Compound; Symmetry; System; measured; Method; Compression modulus [GPa]
MoCo3Pt4; I4/mmm; -; -; PET-OMat-S (machine-learned potential); 187
MgLa2N2; I4/mmm; -; -; PET-OMAD-S (machine-learned potential); 82
ZnSiSbAs; I212121; 1 + 1 superlattice; -; PET-OMat-S (machine-learned potential); 56
Ta2Mo2CoIrRh2; Pmmm; 1 + 1 superlattice; -; HSE; 285
Li2SiS3; Cc; -; -; SevenNet-0 (machine-learned potential); 28
Hf2CoPt; P21/m; -; -; MACE-MPA-0 (machine-learned potential); 165
MoAs; I41md; -; -; GGA-PBEsol; 204
BaSrCaMg; P4mm; 1 + 1 superlattice; -; MACE-MPA-0 (machine-learned potential); 16
Y3Sc3Zn2N2; R-3m; 1 + 1 superlattice; -; PET-MAD-S 1.6 (machine-learned potential); 86
MgO; Fm-3m; -; bulk modulus 159.9 GPa (isothermal, acoustic); GGA-PBEsol; 158
ZrSnSi2O8; I-4; 1 + 1 superlattice; -; MACE-MPA-0+D3(BJ) (machine-learned potential); 221
LiHg2InSe2S2; P-4; 2 + 2 superlattice; -; MACE-MPA-0 (machine-learned potential); 36
ordered Al0.5Ga0.5N; P3m1; 2 + 2 superlattice; -; HSE; 205
ZrVPt4Ga2; P-6m2; 1 + 1 superlattice; -; PET-OMat-S (machine-learned potential); 176
ordered AlAs0.5P0.5; P-6m2; 1 + 1 superlattice; -; PET-MAD-S 1.6 (machine-learned potential); 96
Zr2Co; I4/mmm; -; Zr2Co (tetragonal CuAl2-type, I4/mcm): bulk modulus 100 GPa (303 K, high-pressure synchrotron XRD); MACE-MPA-0 (machine-learned potential); 124